Simulation summary

## chalcopyrite MgSiP2 (space group I-42d), +1.6% uniaxial strain along [001]
DFT (PBE) results
volume: 21.3 Å³ per atom
measured: unstrained MgSiP2 (I-42d): volume 20.65 Å³/atom (diffraction)

## Hg2MgZn3Se6 (space group P1), P1-type order, 50% pairs of dissimilar atoms
DFT (PBE) results
volume: 26.8 Å³ per atom

## InSbTe4 (space group Cmmm)
MACE-MPA-0 (machine-learned potential) results
volume: 36.7 Å³ per atom

## CoNiCu2 (space group P4mm)
DFT (PBEsol) results
volume: 10.9 Å³ per atom

## Ga2Al2SnO8 (space group C2/m), -1% biaxial strain in the (100) plane
PET-OMat-S (machine-learned potential) results
volume: 11.5 Å³ per atom

## PbCdSeTe (space group R3m)
PBE+D3(BJ) results
remark: doubtful
volume: 35.3 Å³ per atom

## barium chloride (BaCl2) (space group P-62m)
r2SCAN meta-GGA results
volume: 29.4 Å³ per atom
measured: BaCl2 (Fm-3m): volume 32.95 Å³/atom (diffraction)

## lanthanum lutetium oxide (LaLuO3) (space group P3m1), uniaxial strain ε = -1% along [0001]
SevenNet-l3i5 (machine-learned potential) results
volume: 14.7 Å³ per atom

## Ru5Ir (space group R32), uniaxial strain ε = -3% along [11-20]
vdW-DF-C09 results
volume: 13.3 Å³ per atom

## MoAl12 (space group Im-3)
SevenNet-0 (machine-learned potential) results
volume: 16.8 Å³ per atom

## RuNi (space group P4/mmm)
SevenNet-0 (machine-learned potential) results
volume: 12.5 Å³ per atom

## LiMg2Tl (space group Fm-3m)
WC results
volume: 20.6 Å³ per atom
measured: volume 19.97 Å³/atom (diffraction)